First-principles data

| compound | symmetry | system | theory | remark | result | experimental value |
|---|---|---|---|---|---|---|
| Ca3Pd2Au | P4/mmm | (110) slab, 7.4 Å thin film | HSE06 | - | mean density of states in a window of roughly ±0.2 eV centred on EF 0.272 states/eV per atom | - |
| CaIrGa3 | I4mm | (100) slab, 4.2 Å thin film | r2SCAN+SOC | - | mean density of states in a window of roughly ±0.2 eV centred on EF 0.596 states/eV per atom | - |
| Y5PtS4 | I4/mmm | (100) surface, 7.8 Å film | HSEsol | - | mean density of states in a window of roughly ±0.2 eV centred on EF 0.422 states/eV per atom | - |
| Pt4Cu5Al | P-1 | (100) surface, 8.4 Å film | BEEF-vdW | - | mean density of states in a window of roughly ±0.2 eV centred on EF 0.367 states/eV per atom | - |
| Y5NiAu4 | P4/mmm | (110) slab, 7.5 Å thin film | HISS | - | mean density of states in a window of roughly ±0.2 eV centred on EF 0.656 states/eV per atom | - |
| Ta2W | P-3m1 | (0001) slab, 8.5 Å thin film | r²SCAN | - | mean density of states in a window of roughly ±0.2 eV centred on EF 0.946 states/eV per atom | - |
| Ag3Cu2Al3 | R3m | (11-20) surface, 5.7 Å film | BEEF-vdW | - | mean density of states in a window of roughly ±0.2 eV centred on EF 0.367 states/eV per atom | - |
| CsCuF3 | P4/mbm | (100) slab, 9.7 Å thin film | LDA | - | mean density of states in a window of roughly ±0.2 eV centred on EF 0.226 states/eV per atom; DOS spin polarization near EF 1.35 %; largest local magnetic moment (spin contribution) 0.101 Bohr magnetons | - |
| Hf2V3Fe | P6_3/mmc | (10-10) slab, 4.4 Å thin film | r²SCAN | - | mean density of states in a window of roughly ±0.2 eV centred on EF 1.179 states/eV per atom | - |
| SbP (antimony phosphide) | P-1 | sheet, thickness of 2 layers | HISS+SOC | - | mean density of states in a window of roughly ±0.2 eV centred on EF 0.108 states/eV per atom | - |
| Ti3NbFe2 | P4/mmm | (110) slab, 4.1 Å thin film | LDA | - | mean density of states in a window of roughly ±0.2 eV centred on EF 0.964 states/eV per atom | - |
| Zr3Fe2Au | P4/mmm | (101) slab, 11.8 Å thin film | PBEsol | doubtful | mean density of states in a window of roughly ±0.2 eV centred on EF 1.001 states/eV per atom | - |
| Ta2Nb5 | I4/mmm | (110) slab, 11.6 Å thin film | r2SCAN+D3(BJ)+SOC | - | mean density of states in a window of roughly ±0.2 eV centred on EF 1.349 states/eV per atom | - |
| W3B2 | P4/mbm | (101) slab, 9.7 Å thin film | r2SCAN+SOC | - | mean density of states in a window of roughly ±0.2 eV centred on EF 0.518 states/eV per atom | - |
| SrRh2Al2 | P4/nmm | (100) slab, 6.5 Å thin film | LDA | - | mean density of states in a window of roughly ±0.2 eV centred on EF 0.491 states/eV per atom | - |
| Zr4GaSi | P4/mcc | (101) slab, 6.2 Å thin film | PBEsol | - | mean density of states in a window of roughly ±0.2 eV centred on EF 1.054 states/eV per atom | - |
| WIr5Al4 | P4/mmm | (110) slab, 8.2 Å thin film | r²SCAN | doubtful | mean density of states in a window of roughly ±0.2 eV centred on EF 0.534 states/eV per atom | - |
| Ti4Nb3Pt2 | P-3m1 | (10-10) slab, 7.7 Å thin film | r2SCAN+SOC | - | mean density of states in a window of roughly ±0.2 eV centred on EF 0.865 states/eV per atom | - |
| ScTiSi | P4/nmm | - | r²SCAN | - | mean density of states in a window of roughly ±0.2 eV centred on EF 0.773 states/eV per atom | - |
| InBi (indium bismuthide) | I4/m | - | PBEsol | - | mean density of states in a window of roughly ±0.2 eV centred on EF 0.529 states/eV per atom | - |
| Mg2PtPd3 | Cmmm | (010) slab, 6.1 Å thin film | r²SCAN | - | mean density of states in a window of roughly ±0.2 eV centred on EF 0.741 states/eV per atom | - |
| MnCo4Ni8 | C2/m | (100) slab, 3.9 Å thin film | HSE06 | - | mean density of states in a window of roughly ±0.2 eV centred on EF 0.260 states/eV per atom; DOS spin polarization near EF -7.75 %; largest local magnetic moment (spin contribution) 3.931 Bohr magnetons | - |
| FeRh2In | Fm-3m | - | r2SCAN+rVV10 | - | mean density of states in a window of roughly ±0.2 eV centred on EF 0.922 states/eV per atom; average band velocity magnitude at EF 2.090 10⁵ m/s; DOS spin polarization near EF -60.68 %; largest local magnetic moment (spin contribution) 3.500 Bohr magnetons | - |
| ordered InP0.6As0.4 | R-3m | (11-20) slab, 5.8 Å thin film | r2SCAN+D4 | - | mean density of states in a window of roughly ±0.2 eV centred on EF 0.482 states/eV per atom | - |
| Sc3Zr | P4/mmm | (110) slab, 9.0 Å thin film | r2SCAN+SOC | - | mean density of states in a window of roughly ±0.2 eV centred on EF 1.817 states/eV per atom | - |
| TaPt2 | I4/mmm | - | PBEsol | - | mean density of states in a window of roughly ±0.2 eV centred on EF 0.410 states/eV per atom; average band velocity magnitude at EF 5.141 10⁵ m/s | - |
| BaEr2NiO5 | Immm | - | PBEsol | - | mean density of states in a window of roughly ±0.2 eV centred on EF 0.944 states/eV per atom; DOS spin polarization near EF -91.65 %; largest local magnetic moment (spin contribution) 2.756 Bohr magnetons | ordered moment 7.9 μB (for Er, 4 K, neutron powder diffraction) |
| TiRu2Al | P4/mmm | (110) slab, 4.3 Å thin film | PBEsol | - | mean density of states in a window of roughly ±0.2 eV centred on EF 1.287 states/eV per atom | - |
| MoRh3Zn2 | P4/mmm | (110) surface, 6.0 Å film | optB88-vdW | - | mean density of states in a window of roughly ±0.2 eV centred on EF 0.896 states/eV per atom | - |
| CoPt2Cu | I4/mmm | (100) slab, 7.6 Å thin film | vdW-DF-C09 | - | mean density of states in a window of roughly ±0.2 eV centred on EF 1.482 states/eV per atom; DOS spin polarization near EF -62.71 %; largest local magnetic moment (spin contribution) 2.062 Bohr magnetons | - |
| Hf2S3 | C2/m | (010) slab, 15.9 Å thin film | WC | - | mean density of states in a window of roughly ±0.2 eV centred on EF 0.384 states/eV per atom | - |
| CrB-type NbB | Cmcm | - | r²SCAN | - | mean density of states in a window of roughly ±0.2 eV centred on EF 0.237 states/eV per atom; average band velocity magnitude at EF 5.818 10⁵ m/s | - |